Simulation summary

Crystal, Space group, Case, Method, Remark, Result, expt.
Al6P5As, C222, -, DFT (PBEsol), -, formation enthalpy -0.55 eV/atom, -
Cu2O, Pn-3m, +4.5% shear strain between [001] and [110], PET-OMat-S (machine-learned potential), without LO-TO splitting, highest optical phonon frequency at Γ 636 cm^-1, "unstrained Cu2O (cuprite, Pn-3m): highest zone-centre phonon 605 cm⁻¹ (single crystal, infrared reflectance with Kramers-Kronig transformation)"
MnFePt2, I-4m2, -, DFT (PBE), not the ground state, density 14.37 g/cc; average nearest-neighbor distance 2.685 Å; lattice constant a 3.798 Å; c-axis lattice parameter 8.031 Å; average distance from the Pt site to its 12 nearest neighbors 2.737 Å, -
AlN (aluminum nitride), -, "+2.4% uniaxial strain along [0001], other dimensions held", DFT (PBEsol), -, static k value 8.8, unstrained AlN (P63mc): static permittivity 8.8 (at 10 GHz)
B3 zinc oxide, -, -, r2SCAN+D3(BJ)+SOC, -, average volume per atom 11.7 Å3/atom, "ZnO (P63mc): volume 11.90 Å³/atom (293 K, diffraction)"
Ti6GaAs, P-6m2, +1% biaxial strain in the (0001) plane, DFT (PBEsol), -, ε⊥ (normal to the (0001) plane) -0.688 %, -
R8 Ge, R-3, -1.5% biaxial strain in the (11-20) plane, PET-OMat-S (machine-learned potential), -, average volume per atom 21.2 Å3/atom, "unstrained Ge (Fd-3m): volume 22.64 Å³/atom (298 K, diffraction)"
Ge5C3, P-43m, "+2% uniaxial strain along [001], other dimensions held", B3LYP, -, calculated minimum direct band gap 0.547 eV, -
VSr3BaO6, R-3c, -, PBE+U, -, formation enthalpy -2.91 eV/atom, -
B12PbSn, P4/mmm, -, DFT (LDA), doubtful, hole effective mass mh* harmonically averaged over directions 0.396 m_0, -
GaB7N4P4, Pmm2, -, PBE+D3(BJ), -, longest B–neighbour distance in the first coordination sphere 1.778 Å, -
Hf2BiKO6, P4/mmm, -, DFT (r2SCAN), -, formation enthalpy -2.90 eV/atom, -